Calculated properties

triclinic H8Si9C4O15F6 (P1) was studied in G0W0 with the Bethe-Salpeter equation (from r²SCAN), where its computed Eg^opt (G0W0+BSE) equals 7.20 eV, its energy of the lowest-lying direct excitonic state at the G₀W₀+BSE level equals 7.20 eV and its computed electron–hole binding energy counted in the optical gap E_opt equals 0.73 eV.
triclinic CrC16S7F48 (P1) was studied in G0W0 with the Bethe-Salpeter equation (from r²SCAN), where its computed Eg^opt (G0W0+BSE) equals 1.95 eV, its energy of the lowest-lying direct excitonic state at the G₀W₀+BSE level equals 1.95 eV and its computed electron–hole binding energy counted in the optical gap E_opt equals 4.30 eV.
BiScO4 (P-1) was studied in G0W0 with the Bethe-Salpeter equation (from r²SCAN), where its computed Eg^opt (G0W0+BSE) equals 2.09 eV, its energy of the lowest-lying direct excitonic state at the G₀W₀+BSE level equals 2.10 eV and its computed electron–hole binding energy counted in the optical gap E_opt equals 0.20 eV.
monoclinic GeSiS3 (P21/c) was studied in G0W0 with the Wannier-Mott model (from r²SCAN) (remark: with the binding by the Wannier-Mott model), where its computed Eg^opt (G0W0+BSE) equals 3.17 eV and its energy of the lowest-lying direct excitonic state at the G₀W₀+BSE level equals 3.19 eV.
In experiments on Y3Al5O12 (Ia-3d), the band gap is 6.5 eV (garnet, 298 K). Within G0W0 with the Bethe-Salpeter equation (from r²SCAN), yttrium aluminum garnet (Y3Al5O12) is found to have a computed Eg^opt (G0W0+BSE) of 6.63 eV, an energy of the lowest-lying direct excitonic state at the G₀W₀+BSE level of 6.63 eV and a computed electron–hole binding energy counted in the optical gap E_opt of 0.79 eV.
monoclinic LiMgCdGaO4 (Pc) was studied in G0W0 with the Bethe-Salpeter equation (from r²SCAN), where its computed Eg^opt (G0W0+BSE) equals 4.21 eV, its energy of the lowest-lying direct excitonic state at the G₀W₀+BSE level equals 4.24 eV and its computed electron–hole binding energy counted in the optical gap E_opt equals 0.37 eV.
Within G0W0 with the Bethe-Salpeter equation (from r²SCAN), rhombohedral Sc3RhS6 (scandium rhodium sulfide) (R3) (remark: estimated for the indirect exciton, with the direct one at 1.79 eV) is found to have a computed Eg^opt (G0W0+BSE) of 1.73 eV.
Ga2Al2Ge9SiO26 (P-1) was studied in G0W0 with the Bethe-Salpeter equation (from r²SCAN), where its computed Eg^opt (G0W0+BSE) equals 4.99 eV, its energy of the lowest-lying direct excitonic state at the G₀W₀+BSE level equals 5.01 eV and its computed electron–hole binding energy counted in the optical gap E_opt equals 0.29 eV.
Within G0W0 with the Bethe-Salpeter equation (from r²SCAN), SrCa2(O2)3 (C2/c) (remark: estimated for the indirect exciton, with the direct one at 4.52 eV) is found to have a computed Eg^opt (G0W0+BSE) of 3.86 eV.
Measurements on AlP (F-43m) find a band gap of 2.5 eV (4 K, excitonic edge of the indirect gap). zinc-blende AlP was studied in G0W0 with the Wannier-Mott model (from r²SCAN) (remark: estimated for the indirect exciton, with the direct one at 4.43 eV, and with the binding by the Wannier-Mott model), where its computed Eg^opt (G0W0+BSE) equals 2.62 eV.
Within G0W0 with the Bethe-Salpeter equation (from r²SCAN), monoclinic HfV2MoO10 (hafnium vanadium molybdenum oxide) (Pc) (remark: estimated for the indirect exciton, with the direct one at 3.16 eV) is found to have a computed Eg^opt (G0W0+BSE) of 3.04 eV.
Within G0W0 with the Bethe-Salpeter equation (from r²SCAN), triclinic Sr4YBi2AlO12 (P-1) (remark: estimated for the indirect exciton, with the direct one at 3.14 eV) is found to have a computed Eg^opt (G0W0+BSE) of 3.03 eV.
Within G0W0 with the Wannier-Mott model (from r²SCAN), orthorhombic Sr3CaSe4 (strontium calcium selenide) (Cmmm) (remark: with the binding by the Wannier-Mott model) is found to have a computed Eg^opt (G0W0+BSE) of 3.85 eV and an energy of the lowest-lying direct excitonic state at the G₀W₀+BSE level of 3.88 eV.
Within G0W0 with the Bethe-Salpeter equation (from r²SCAN), PdHf7O16 (Cc) is found to have a computed Eg^opt (G0W0+BSE) of 2.11 eV and a computed electron–hole binding energy counted in the optical gap E_opt of 1.10 eV.
hexagonal Li2CaOS (P63/mmc) was studied in G0W0 with the Bethe-Salpeter equation (from r²SCAN), where its computed Eg^opt (G0W0+BSE) equals 5.53 eV, its energy of the lowest-lying direct excitonic state at the G₀W₀+BSE level equals 5.53 eV and its computed electron–hole binding energy counted in the optical gap E_opt equals 0.42 eV.